compound  symmetry  method  remark  formation energy [eV/atom]  lab value
V₃TlK₂F₁₂  #166  PBE+U  -  -3.10  -
MoZrTi₂C₄  #10  PET-MAD-S 1.6 (machine-learned potential)  -  -0.77  -
ordered MgTi₀.₅Zr₀.₅O₃  #146  RPBE  doubtful: it includes the strain energy of another functional's geometry  -2.83  -
rock-salt lead(II) telluride  -  PW91  -  -0.42  formation enthalpy -70.6 kJ/mol (at 298 K)